Simulation summary

Q: What does r2SCAN meta-GGA give for trigonal NiPbIO6 (#149) (remark: may be too low, without LO-TO splitting)?
A: The largest phonon frequency in the Brillouin zone is 712 cm⁻¹.

Q: What does r2SCAN+rVV10 give for trigonal NbTaBaS6 (#143)?
A: The largest phonon frequency in the Brillouin zone is 406 cm⁻¹, the mean phonon frequency is 200 cm⁻¹, the equivalent Debye temperature for the first phonon frequency moment is 383 K, the largest phonon DOS gap is 35 cm⁻¹, the vibrational zero-point energy is 37.2 meV per atom and the heat capacity per unit mass at constant volume and 298 K is 0.337 J/(g K).

Q: What does r2SCAN meta-GGA give for 6H-zinc monoselenide (#186)?
A: The largest phonon frequency in the Brillouin zone is 249 cm⁻¹, the frequency of the highest longitudinal optical (LO) mode at the Γ point is 249 cm⁻¹, the mean phonon frequency is 154 cm⁻¹, the equivalent Debye temperature for the first phonon frequency moment is 295 K, the largest phonon DOS gap is 0 cm⁻¹ and the vibrational zero-point energy is 28.6 meV per atom.
In the lab, ZnSe (F-43m) shows a Debye temperature of 270 K (calorimetric, T to 0 limit, from fit to heat capacity data). In the lab, ZnSe (zincblende, F-43m) shows a zone-centre LO phonon of 253 cm⁻¹ (300 K).

Q: What does r2SCAN meta-GGA give for tetragonal Sn2Cu4Sr (#140)?
A: The largest phonon frequency in the Brillouin zone is 229 cm⁻¹, the mean phonon frequency is 126 cm⁻¹, the equivalent Debye temperature for the first phonon frequency moment is 242 K, the largest phonon DOS gap is 0 cm⁻¹, the vibrational zero-point energy is 23.5 meV per atom and the heat capacity per unit mass at constant volume and 298 K is 0.291 J/(g K).

Task: estimate the r2SCAN+U result for triclinic Ni6O7 (#2).
Answer: largest phonon frequency in the Brillouin zone 602 cm⁻¹, frequency of the highest longitudinal optical (LO) mode at the Γ point 589 cm⁻¹, mean phonon frequency 348 cm⁻¹, equivalent Debye temperature for the first phonon frequency moment 667 K, largest phonon DOS gap 0 cm⁻¹ and vibrational zero-point energy 64.7 meV per atom

Task: estimate the r2SCAN+U result for rhombohedral MnMgBi2O6 (#146).
Answer: largest phonon frequency in the Brillouin zone 684 cm⁻¹, frequency of the highest longitudinal optical (LO) mode at the Γ point 683 cm⁻¹, mean phonon frequency 328 cm⁻¹, equivalent Debye temperature for the first phonon frequency moment 630 K, largest phonon DOS gap 29 cm⁻¹ and vibrational zero-point energy 61.0 meV per atom

Q: What does r2SCAN meta-GGA give for FeSi-type OsSi (P213)?
A: The largest phonon frequency in the Brillouin zone is 518 cm⁻¹, the frequency of the highest longitudinal optical (LO) mode at the Γ point is 506 cm⁻¹, the mean phonon frequency is 259 cm⁻¹, the equivalent Debye temperature for the first phonon frequency moment is 497 K, the largest phonon DOS gap is 77 cm⁻¹ and the vibrational zero-point energy is 48.2 meV per atom.

Q: What does r2SCAN meta-GGA give for cubic V8C7 (#212)?
A: The largest phonon frequency in the Brillouin zone is 816 cm⁻¹, the mean phonon frequency is 452 cm⁻¹, the equivalent Debye temperature for the first phonon frequency moment is 867 K, the largest phonon DOS gap is 163 cm⁻¹, the vibrational zero-point energy is 84.0 meV per atom and the heat capacity per unit mass at constant volume and 298 K is 0.515 J/(g K).

Q: What does r2SCAN meta-GGA give for PdPt2F9 (C2)?
A: The largest phonon frequency in the Brillouin zone is 597 cm⁻¹, the frequency of the highest longitudinal optical (LO) mode at the Γ point is 597 cm⁻¹, the mean phonon frequency is 272 cm⁻¹, the equivalent Debye temperature for the first phonon frequency moment is 521 K, the largest phonon DOS gap is 74 cm⁻¹ and the vibrational zero-point energy is 50.5 meV per atom.

Task: estimate the r2SCAN meta-GGA result for monoclinic IrSnSr2O6 (#14).
Answer: largest phonon frequency in the Brillouin zone 738 cm⁻¹, mean phonon frequency 306 cm⁻¹, equivalent Debye temperature for the first phonon frequency moment 588 K, largest phonon DOS gap 92 cm⁻¹, vibrational zero-point energy 57.0 meV per atom and heat capacity per unit mass at constant volume and 298 K 0.348 J/(g K)

Q: What does r2SCAN meta-GGA give for tetragonal Al2Ga2Ca (#139)?
A: The largest phonon frequency in the Brillouin zone is 300 cm⁻¹, the mean phonon frequency is 183 cm⁻¹, the equivalent Debye temperature for the first phonon frequency moment is 351 K, the largest phonon DOS gap is 0 cm⁻¹, the vibrational zero-point energy is 34.1 meV per atom and the heat capacity per unit mass at constant volume and 298 K is 0.496 J/(g K).

Q: What does r2SCAN meta-GGA give for orthorhombic Ti2ZrPb3O9 (#25)?
A: The largest phonon frequency in the Brillouin zone is 859 cm⁻¹, the frequency of the highest longitudinal optical (LO) mode at the Γ point is 822 cm⁻¹, the mean phonon frequency is 297 cm⁻¹, the equivalent Debye temperature for the first phonon frequency moment is 569 K, the largest phonon DOS gap is 0 cm⁻¹ and the vibrational zero-point energy is 55.2 meV per atom.

Q: What does r2SCAN+rVV10 give for CsDyZnSe3 (Cmcm)?
A: The largest phonon frequency in the Brillouin zone is 245 cm⁻¹, the frequency of the highest longitudinal optical (LO) mode at the Γ point is 245 cm⁻¹, the mean phonon frequency is 120 cm⁻¹, the equivalent Debye temperature for the first phonon frequency moment is 231 K, the largest phonon DOS gap is 13 cm⁻¹ and the vibrational zero-point energy is 22.4 meV per atom.

Task: estimate the r2SCAN+rVV10 result for orthorhombic CoK2S2 (#72).
Answer: largest phonon frequency in the Brillouin zone 327 cm⁻¹, frequency of the highest longitudinal optical (LO) mode at the Γ point 324 cm⁻¹, mean phonon frequency 163 cm⁻¹, equivalent Debye temperature for the first phonon frequency moment 314 K, largest phonon DOS gap 66 cm⁻¹ and vibrational zero-point energy 30.4 meV per atom

Task: estimate the r2SCAN meta-GGA result for coesite (silicon(IV) oxide) (#15).
Answer: largest phonon frequency in the Brillouin zone 1264 cm⁻¹, frequency of the highest longitudinal optical (LO) mode at the Γ point 1264 cm⁻¹, mean phonon frequency 567 cm⁻¹, equivalent Debye temperature for the first phonon frequency moment 1088 K, largest phonon DOS gap 201 cm⁻¹ and vibrational zero-point energy 105.5 meV per atom
In experiments on it, the Debye temperature is 676 K (from elastic constants, from Voigt-Reuss-Hill speeds of measured elastic constants).

Task: estimate the r2SCAN+rVV10 result for Zn(H2PO2)2 (Pmma).
Answer: largest phonon frequency in the Brillouin zone 2459 cm⁻¹, frequency of the highest longitudinal optical (LO) mode at the Γ point 2459 cm⁻¹, mean phonon frequency 779 cm⁻¹, equivalent Debye temperature for the first phonon frequency moment 1494 K, largest phonon DOS gap 1217 cm⁻¹ and vibrational zero-point energy 144.8 meV per atom